DFT results

ThCr2Si2-type LaIr2Si2 by DFT (r2SCAN) → volume 17.7 Å³ per atom; vs observed: volume 17.18 Å³/atom (diffraction)